Computed values

Cs3I9Sn2 [P-3m1] was studied in r2SCAN+rVV10, where its permittivity at 633 nm (ε1) equals 3.6 and its permittivity at 633 nm (ε2) equals 1.3.

AlIrRuTi [F-43m] was studied in r2SCAN with spin–orbit coupling, where its valence split off energy equals 0.19 eV, its valence spin splitting equals 27 meV and its conduction spin splitting equals 0.00 meV.

Within HSE06, AmMo2O8Tl [P4/nnc] is found to have a computed least direct gap of 3.17 eV.

Within r2SCAN, CrNb3S6 [P6_322] is found to have a net moment of 0.30 μB/atom. Experimentally, it has a saturation moment per atom of 0.268 μB (sqrt3 x sqrt3 Cr-intercalated 2H-NbS2, single crystal, 2 K, M(H) magnetometry).

Within r2SCAN, AgLaSi3Sr [Fmmm] is found to have a shear modulus of 50.6 GPa, a Young's modulus of 124 GPa, a Poisson ratio of 0.22, a density of 5.01 g/cm³, a hydrostatic bulk modulus of 72.4 GPa and a universal anisotropy index of 0.17.

Within r2SCAN, AgBa2Pd [P4/mmm] is found to have a mean Bader charge (Ba) of 1.15 e, a mean Bader charge (Pd) of -1.31 e and a mean Bader charge (Ag) of -0.98 e.

F8RaSr3 [Pm-3m] was studied in r2SCAN, where its electron density of states mass equals 0.52 m_e, its effective density of conduction states at 300 K equals 9.5e+18 per cm³, its distance to the next conduction band equals 0.79 eV, its hole mass equals 2.8 m_e, its hole density of states mass equals 5.7 m_e and its effective density of valence states at 300 K equals 3.4e+20 per cm³.

CsBiMnSe3 [Cmcm] was studied in HSE06, where its computed band gap equals 1.48 eV.

Cu3GaZn [Cmcm] was studied in r2SCAN, where its states at the Fermi level equals 0.28 per eV per atom.

Ag2K2Te3 [Cmcm] was studied in r2SCAN+rVV10, where its states at the Fermi level per eV per atom of its element (Ag 4d) equals 0.021, its states at the Fermi level per eV per atom of its element (Te 5s) equals 0.010 and its states at the Fermi level per eV per atom of its element (Te 5p) equals 0.14.

Within r2SCAN, BiInSn4 [C2/m] is found to have an absorption of a small sphere in water (400 to 700 nm) of 6.2 μm²/μm³ and an absorption of a small sphere in water (700 to 1350 nm) of 2.1 μm²/μm³.

DyHoO2Te [P2_1/m] was studied in HSE06 (remark: 4f levels left out), where its computed least direct gap equals 3.19 eV, its computed band gap with spin-orbit coupling equals 2.53 eV and its computed least direct gap with spin-orbit coupling equals 3.10 eV.